First-principles data

fcc Pd / MACE-MPA-0 (machine-learned potential) / longitudinal sound velocity vl (polycrystalline): 4.214 km s⁻¹ / shear sound speed (polycrystalline): 2.016 km s⁻¹ / Debye temperature from elastic wave velocities: 270.6 K [lab value: longitudinal speed of sound 4540 m/s (fcc, 293 K), transverse speed of sound 2.005 km/s (cubic, 0 K), Debye temperature 275 K (from elastic constants, elastic constants extrapolated to 0 K)]
Al (Fm-3m, cubic), at 3 GPa / PET-OMAD-S (machine-learned potential) / longitudinal sound velocity vl (polycrystalline): 7.162 km s⁻¹ / shear sound speed (polycrystalline): 3.834 km s⁻¹ / Debye temperature from elastic wave velocities: 510.3 K [lab value: Al (Fm-3m) at ambient pressure: longitudinal speed of sound 6300 m/s, or 6.3 km/s (293 K), transverse speed of sound 3.04 km/s (approximate), Debye temperature 398 K (calorimetric, fitted to heat capacity curve)]
Ti2ZrHfN2 (Amm2, orthorhombic) / PBEsol / longitudinal sound velocity vl (polycrystalline): 6.696 km s⁻¹ / shear sound speed (polycrystalline): 3.768 km s⁻¹ / Debye temperature from elastic wave velocities: 521.7 K
cristobalite-type BPO4 (I-4), +1.5% biaxial strain in the (110) plane / PBEsol / longitudinal sound velocity vl (polycrystalline): 7.019 km s⁻¹ / shear sound speed (polycrystalline): 4.718 km s⁻¹ / Debye temperature from elastic wave velocities: 691.4 K
rock-salt RbCl / PBEsol / longitudinal sound velocity vl (polycrystalline): 3.119 km s⁻¹ / shear sound speed (polycrystalline): 1.712 km s⁻¹ / Debye temperature from elastic wave velocities: 173.7 K [lab value: longitudinal speed of sound 3.077 km/s (isotropic speed), transverse speed of sound 1.658 km/s (isotropic speed), Debye temperature 161.5 K (rock salt, from elastic constants)]
rock-salt CaTe (Fm-3m) / PET-OMAD-S (machine-learned potential) / longitudinal sound velocity vl (polycrystalline): 4.128 km s⁻¹ / shear sound speed (polycrystalline): 2.395 km s⁻¹ / Debye temperature from elastic wave velocities: 251.5 K
Rh3Ir (Pm-3m, cubic) / PBEsol / longitudinal sound velocity vl (polycrystalline): 6.155 km s⁻¹ / shear sound speed (polycrystalline): 3.550 km s⁻¹ / Debye temperature from elastic wave velocities: 491.4 K
zinc-blende ZnS (F-43m, cubic), uniaxial strain ∥ [110]: +2% / PBEsol / longitudinal sound velocity vl (polycrystalline): 5.415 km s⁻¹ / shear sound speed (polycrystalline): 2.869 km s⁻¹ / Debye temperature from elastic wave velocities: 355.9 K [lab value: unstrained ZnS (sphalerite, F-43m): longitudinal speed of sound 5.31 km/s, transverse speed of sound 2.56 km/s (mean value for mineral); unstrained ZnS (zinc blende, F-43m): Debye temperature 350 K (from elastic constants)]